Simulation summary

1. Ga2PAs (R3m), on the lattice of In2PAs: PBEsol mean NN distance 2.559 Å, ⟨d⟩ from the Ga site to its 4 NNs 2.592 Å
2. ordered Cd$_{0.5}$Zn$_{0.5}$S (R3m), -1.5% (10$\bar{1}$0) biaxial strain, out-of-plane dimension fixed: PET-OMat-S (machine-learned potential) (remark: without LO-TO splitting) highest optical phonon frequency at Γ 324 1/cm
3. ScTaFe$_4$ (P6$_3$mc): PBEsol near-Fermi-level density of states (DOS, window half-width ≈ 0.4 eV) 0.960 states/eV per atom, near-E$_F$ spin polarization -5.84 %, max. atomic spin moment m$_s$ 1.739 μ_B [measured: ScTaFe4 (alloy, P63/mmc): ordered moment = 0.32 μB (for Fe, 1.5 K, neutron powder diffraction)]
4. GeZr3O8 (R-3m): SevenNet-0 (machine-learned potential) frequency of the lowest Γ-point optical mode (negative values denote imaginary frequencies) -172.4 1/cm
5. In$_2$Ag$_3$Sn$_2$ (C2/m): PBE unit-cell parameter a 5.841 Å, b 3.432 Å, lattice constant c 15.98 Å, ρ 8.268 g cm⁻³, mean NN distance 2.952 Å, lattice parameter β (conventional cell) 97.46 degrees
6. L10 NiFe, +3% [001] uniaxial strain, lateral dimensions fixed: PBEsol mean NN distance 2.473 Å, distance from nickel to the closest atom in its first coordination shell 2.473 Å, maximum first-shell Ni–neighbour separation r$_{max}$ 2.520 Å
7. Fe$_5$NiO$_8$ (R$\bar{3}$m), ε$_{biax}$ = +1% in the (0001) plane: PBE (remark: not the ground state) near-E$_F$ spin polarization -20.66 %, max. atomic spin moment m$_s$ 3.838 μ_B, E$_{strain}$ 1.109 meV/atom, mean in-plane stress σ$_∥$ (positive = tensile) 2.123 GPa
8. CdMg2N2 (P-3m1): PET-OMat-S (machine-learned potential) frequency of the lowest Γ-point optical mode (negative values denote imaginary frequencies) 101.5 1/cm
9. SrBaTi2O6 (P4/mmm): PBEsol formation energy from the elements -3.24 eV/atom
10. Sc2Ge2S5 (P-3m1): r2SCAN harmonic mean of the directional hole effective masses 0.377 mₑ
11. CaO (calcia): revPBE+D3(BJ) formation energy from the elements -3.09 eV/atom [measured: formation enthalpy = -635.09 kJ/mol, or -3.2911 eV/atom]
12. Li$_2$PdCrO$_4$ (C2/m): PBE+U formation energy from the elements -1.84 eV/atom
13. SrV$_2$P$_4$O$_{14}$ (P$\bar{1}$), -1.5% [010] uniaxial strain: PBEsol max. atomic spin moment m$_s$ 1.884 μ_B, E$_{strain}$ 0.766 meV/atom, uniaxial tensile stress (negative in compression) -1.301 GPa
14. ordered GeS$_{1.25}$Se$_{0.75}$ (P1), at p = 4 GPa: LDA (remark: doubtful) near-Fermi-level density of states (DOS, window half-width ≈ 0.4 eV) 0.198 states/eV per atom
15. K (potassium metal) (Im$\bar{3}$m), at p = 1 GPa: PBE unit-cell parameter a 4.953 Å, ρ 1.069 g cm⁻³, mean NN distance 4.290 Å, distance from potassium to the closest atom in its first coordination shell 4.290 Å, maximum first-shell K–neighbour separation r$_{max}$ 4.290 Å, relative volume change -17.57 % [measured: K (Im-3m) at ambient pressure: density = 862 kg/m³ (293 K); K (bcc, Im-3m) at ambient pressure: a = 5.31 Å]
16. InBN$_2$ (P$\bar{6}$m2): PBEsol (remark: doubtful: it includes the strain energy of another functional's geometry) formation energy from the elements 1.07 eV/atom
17. ordered Mg$_{0.5}$Zn$_{0.5}$O (P4/mmm): GW (G0W0 from PBEsol) theoretical lowest direct bandgap 4.640 eV [measured: Mg0.5Zn0.5O (alloy, P63mc): band gap = 4.5 eV (film)]
18. BaSr$_2$Sn$_3$O$_6$ (C2): HSE03 theoretical lowest direct bandgap 0.544 eV
19. Ru$_5$Rh (P$\bar{6}$m2): optB88-vdW near-Fermi-level density of states (DOS, window half-width ≈ 0.2 eV) 0.890 states/eV per atom
20. Cu$_2$ZnSiO$_4$ (P$\bar{3}$m1): MACE-MPA-0 (machine-learned potential) (remark: without LO-TO splitting) highest optical phonon frequency at Γ 665 1/cm
21. ZrSiO$_4$ (zirconium orthosilicate) (F$\bar{4}$3m): SevenNet-l3i5 (machine-learned potential) V/N 24.1 Å3/atom [measured: ZrSiO4 (I41/amd): volume = 10.90 Å³/atom (diffraction)]
22. Co$_2$AgAl (P$\bar{6}$m2): EAM (force field) incompressibility 127 GPa
23. trigonal iridium ditelluride, ε$_{biax}$ = +3% in the (0001) plane: r2SCAN+rVV10 near-Fermi-level density of states (DOS, window half-width ≈ 0.2 eV) 0.570 states/eV per atom, Fermi-surface average of v$_F$ 5.917 10⁵ m/s
24. trigonal selenium: revPBE+D3(BJ) (remark: without LO-TO splitting) highest optical phonon frequency at Γ 203 1/cm [measured: highest zone-centre phonon = 237 cm⁻¹ (trigonal, A1 Raman)]
25. Al$_3$As$_2$Sb (P3m1), ε$_{biax}$ = -0.5% in the (0001) plane: PBEsol V/N 24.8 Å3/atom
26. CsNiFeAs$_2$ (I$\bar{4}$m2): PBE ρ 5.901 g cm⁻³, mean NN distance 2.600 Å, unit-cell parameter a 3.840 Å, lattice constant c 15.16 Å, ⟨d⟩ from the Cs site to its 20 NNs 3.935 Å
27. 1T-ZrSe2 (P-3m1): GW (G0W0 from PBE) theoretical lowest direct bandgap 1.839 eV [measured: smallest direct gap = 1.61 eV]
28. ZrSSe, ultrathin sheet: PBEsol unit-cell parameter a 3.685 Å, mean NN distance 2.590 Å, out-of-plane distance between the outermost atoms 3.027 Å
29. luzonite-type InGa3P4 (P-43m): PBEsol (remark: doubtful) total (electronic + ionic) dielectric constant 13.3
30. LuTa3O9 (P21/m), -1.5% biaxial strain in the (100) plane: r2SCAN maximum first-shell Lu–neighbour separation r$_{max}$ 2.488 Å, out-of-plane strain ε$_⊥$ for the (100) orientation 1.048 %
31. NaCuTaNbO$_6$ (R3): LDA+U effective mass of electrons 0.81 mₑ
32. ordered Al$_{0.75}$In$_{0.25}$N (Pm$\bar{3}$m): PBEsol V/N 9.6 Å3/atom